SevenNet-l3i5 (machine-learned potential) run on Hf4Ir3Au in Pm finished: V/N = 18.6 A^3/atom
MACE-MPA-0 (machine-learned potential) run on Hf5Fe in C2/m, +0.5% uniaxial strain along [001] finished: V/N = 19.9 A^3/atom
MACE-MPA-0 (machine-learned potential) run on ZnGeSe3 in R-3 finished: V/N = 25.1 A^3/atom
DFT-PBEsol run on RuCoAg2Al6 in P3m1, -1.2% biaxial strain in the (10-10) plane finished: V/N = 15.5 A^3/atom
MACE-MPA-0 (machine-learned potential) run on Ca2ZnSeO6 in R-3 finished: V/N = 11.5 A^3/atom
DFT-HSE06 run on Te in P3_121 finished: V/N = 36.3 A^3/atom [observed: volume 33.77 Å³/atom (diffraction)]
MACE-MPA-0 (machine-learned potential) run on NiAu6Al in P4/mmm finished: V/N = 16.7 A^3/atom
DFT-PBEsol run on SnSe in I4/m, at 1 GPa finished: V/N = 30.1 A^3/atom [observed: SnSe (Fm-3m) at ambient pressure: volume 27.27 Å³/atom (diffraction)]
PET-OMat-S (machine-learned potential) run on CaMgC2N4 in R-3m finished: V/N = 13.0 A^3/atom
DFT (LDA) run on BaIr2B2 in I4/mmm finished: V/N = 16.9 A^3/atom
GFN1-xTB (tight binding) run on Bi3Se4 in R-3m, at 2 GPa (remark: doubtful: it relaxed to a cell whose proportions differ from the given one's by over 8%) finished: V/N = 25.0 A^3/atom [observed: Bi3Se4 (R-3m) at ambient pressure: volume 29.67 Å³/atom (diffraction)]
DFT-r2SCAN run on Ni2Al in Pnma finished: V/N = 11.2 A^3/atom
MACE-MPA-0 (machine-learned potential) run on Mn5Ir4 in I4/mmm, at 3 GPa (remark: not the ground state) finished: V/N = 12.6 A^3/atom
PBEsol+D3(BJ)-ATM run on CO2 in P4_2/mnm, at 2 GPa finished: V/N = 12.4 A^3/atom [observed: CO2 (Pa-3) at ambient pressure: volume 14.82 Å³/atom (150 K, diffraction)]
PET-MAD-S 1.6+D3(BJ) (machine-learned potential) run on YScGaN3 in Imm2 finished: V/N = 11.8 A^3/atom
DFT-HSE06 run on PbSn2Mg2Te5 in I4mm, +1% uniaxial strain along [110] finished: V/N = 30.7 A^3/atom
DFT-r2SCAN run on ZrTaCoSi2 in I-4m2 finished: V/N = 15.9 A^3/atom
rev-vdW-DF2 run on AuSn4P2 in C2/m finished: V/N = 26.3 A^3/atom
SevenNet-l3i5 (machine-learned potential) run on Mn23B6 in Fm-3m, at 1.5 GPa finished: V/N = 9.9 A^3/atom
DFT-PBEsol run on V2WO8 in P1, Cm order with 50% unlike pairs finished: V/N = 12.8 A^3/atom
DFT-PBEsol run on Ru4NiCu3Al8 in Amm2, +0.5% biaxial strain in the (010) plane finished: V/N = 13.0 A^3/atom
DFT-PBEsol run on CaGeAs2 in I-42d, at 0.5 GPa finished: V/N = 24.5 A^3/atom
MACE-MPA-0+D3(BJ) (machine-learned potential) run on Sr3SiN3 in R-3 finished: V/N = 17.7 A^3/atom
DFT-PBEsol run on CrNi2Al3 in P4/mmm (remark: not the ground state) finished: V/N = 12.2 A^3/atom
r²SCAN+SOC run on Sc6PtS2 in P-62m finished: V/N = 19.0 A^3/atom
r²SCAN+D3(BJ) run on VI3 in C2/m finished: V/N = 35.5 A^3/atom
PET-OMat-S (machine-learned potential) run on SrCaAu2Pb2 in P-3m1 finished: V/N = 27.5 A^3/atom
DFT-PBEsol run on In4N2AsSb in Pmm2 finished: V/N = 22.3 A^3/atom
rev-vdW-DF2 run on 1T-WS2 in P-3m1 finished: V/N = 17.8 A^3/atom [observed: WS2 (R3m): volume 17.74 Å³/atom (diffraction)]
WC run on Ag2SrSnSe4 in I-42m finished: V/N = 26.4 A^3/atom
DFT-r2SCAN run on MnFe3 in Pmma finished: V/N = 11.4 A^3/atom
DFT-r2SCAN run on Cd2Ge3O8 in C2/m, +1.2% uniaxial strain along [100] finished: V/N = 11.5 A^3/atom